[DFT (PBE)] Ba2ScNbO6 [P4/mmm]: computed energy band gap = 0.6 eV
[DFT (PBEsol)] NaAuC2N2 [R-3], at 10 GPa: computed energy band gap = 0.0 eV
[HSE06@PBE] Ga₂AlSb₃ [#119]: computed energy band gap = 1.0 eV
[DFT (PBE)] Cu₂BiSb [#187], biaxially strained by -1% in the (0001) plane: computed energy band gap = 0.0 eV
[HSE06@PBE] ordered MoSe₁.₅Te₀.₅ [#156]: computed energy band gap = 1.0 eV [experiment: MoSe1.5Te0.5 (alloy, P63/mmc): optical gap 1.42 eV (1 layer, photoluminescence peak)]
[hybrid DFT (HSE06)] BaCd₂P₂ [#164], biaxially strained by -0.8% in the (0001) plane: computed energy band gap = 1.2 eV [experiment: unstrained BaCd2P2 (P-3m1): band gap 1.46 eV (powder, photoluminescence)]
[PBE0] magnesium metagermanate [#12]: computed energy band gap = 5.2 eV [experiment: MgGeO3 (Pbca): optical gap 5.68 eV (polycrystal, 295 K, diffuse reflectance)]
[DFT (r2SCAN)] ordered Ge₀.₆₂₅Si₀.₃₇₅ [#156], -3.6% [0001] uniaxial strain: computed energy band gap = 0.2 eV
[PBEsol+SOC] B2 cesium chloride, +1.5% equibiaxial strain in (001), other strain components zero: computed energy band gap = 4.6 eV [experiment: unstrained CsCl (CsCl type, Pm-3m): band gap 8.3 eV (mostly low-temperature values)]
[revPBE] halite (table salt), +1% [001] uniaxial strain: computed energy band gap = 5.1 eV [experiment: unstrained NaCl (Fm-3m): band gap 8.8 eV (single crystal, approximate, from Wannier-Mott exciton series limit)]
[PW91] ordered Sc₀.₆₂₅In₀.₃₇₅N [#25], +0.8% [010] uniaxial strain: computed energy band gap = 1.0 eV
[HSE06@PBE] NaAsF₄ [#166], constrained to the NaSbF₄ lattice: computed energy band gap = 5.2 eV
[DFT (PBEsol)] ordered Sn₀.₂₅Ge₀.₇₅ [#164], biaxially strained by +4.5% in the (0001) plane: computed energy band gap = 0.0 eV
[DFT (PBEsol)] Sc₂In₃AlN₆ [#38]: computed energy band gap = 1.3 eV
[WC] ordered Hf₀.₂₅Zr₀.₇₅O₂ [#12]: computed energy band gap = 3.3 eV
[DFT (PBEsol)] ordered Cd₀.₅Zn₀.₅S [#115]: computed energy band gap = 1.4 eV
[HSE03] InGaScAs3 [I4mm]: computed energy band gap = 0.0 eV
[RPBE] Sr₂TiSnO₆ [#127], constrained to the Sr₂HfSnO₆ lattice: computed energy band gap = 1.9 eV
[hybrid DFT (HSE06)] ordered Cd₀.₅Zn₀.₅Se₀.₅S₀.₅ [#24]: computed energy band gap = 2.1 eV [experiment: Cd0.5Zn0.5Se0.5S0.5 (wurtzite, P63mc): band gap 2.45 eV (film, 300 K, optical transmission)]
[DFT (LDA)] h-boron nitride [#194]: computed energy band gap = 3.3 eV [experiment: band gap 6.4 eV (hexagonal, approximate)]
[DFT (LDA)] TiAgAl₂ [#123], P = 4.5 GPa: computed energy band gap = 0.0 eV
[revPBE] rutile magnesium fluoride [#136], P = 2.5 GPa: computed energy band gap = 7.4 eV [experiment: MgF2 (P42/mnm) at ambient pressure: optical gap 11.8 eV (single crystal, approximate one-photon absorption edge)]
[DFT (PBE)] RuNbN₂ [#123], P = 3 GPa: computed energy band gap = 0.0 eV
[HSE06@PBE] ordered In₀.₅Ga₀.₅S₀.₂₅Se₀.₇₅, isolated sheet, ε_biax = +1.2% in plane: computed energy band gap = 2.1 eV